According to AFQMC, SrSe2 [C2/c] has a crystal binding energy relative to isolated atoms of 3.849 eV atom⁻¹.
According to PBEsol, Ba3TiS4O [R3m] (remark: doubtful) has a hole eff. mass (directional harmonic avg.) of 1.290 m_0.
At the PET-OMat-S+D3(BJ) (machine-learned potential) level, CsBaIrH6 [F-43m] shows a min. optical phonon freq. at Γ (imag. as negative) of 75.94 1/cm.
At the LDA level, ordered Ga0.5Al0.5BSb2 [Pmm2] (remark: doubtful: the gap is so narrow that the bands may be crossed or inverted) shows a computed minimum vertical band gap of 0.127 eV.
At the r²SCAN level, Ba6Bi2SbBr3 [C2/m] (remark: doubtful) shows a direction-averaged optical dielectric constant of 6.178 and a n_avg (long-wavelength limit, mean over directions) of 2.486.
At the RS-DDH level, Cu2SnCl6 [R3] (-3% biaxial strain parallel to (0001)) shows a computed minimum vertical band gap of 2.645 eV.
At the PET-MAD-S 1.6 (machine-learned potential) level, Ta3W [Pm-3n] shows an atomic volume of 17.6 Å³ per atom.
According to r2SCAN+SOC, ordered TaSnS3.5Se0.5 [P3m1] (under uniaxial strain of +1.5% in the [11-20] direction) has a N(E) within ~0.4 eV of EF of 0.312 states/eV per atom.
At the r²SCAN level, NbCo2Cu [Fm-3m] shows an E_f of 0.04 eV atom⁻¹.
According to PET-OMAD-S (machine-learned potential), TiB3N4 [Pm] (remark: without LO-TO splitting) has a highest-frequency Γ mode without LO–TO splitting of 1224 1/cm.
At the HISS level, Pd4PtAg4 [I4/mmm] (+2% uniaxial strain along [001]) shows an atomic volume of 16.0 Å³ per atom.
At the PET-OMAD-S (machine-learned potential) level, scheelite-type ZrGeO4 (+0.8% biaxial strain parallel to (100)) shows a min. optical phonon freq. at Γ (imag. as negative) of 157.6 1/cm.
According to MACE-MPA-0 (machine-learned potential), PbSi5 [C2/m] has an E_f of 0.19 eV atom⁻¹.
According to HSE06, BaZrN2 [I-42d] has a computed minimum vertical band gap of 3.155 eV. Experiment gives BaZrN2 (P4/nmm) a smallest direct gap of 1.99 eV (298 K, diffuse reflectance).
At the HSE06 level, Ir5Al4Ge [P4/mmm] (under uniaxial strain of -2% in the [110] direction) shows an atomic volume of 13.5 Å³ per atom.
According to r2SCAN+D3(BJ), Ti3Te2 [I4/mmm] (remark: without LO-TO splitting) has a highest-frequency Γ mode without LO–TO splitting of 299 1/cm.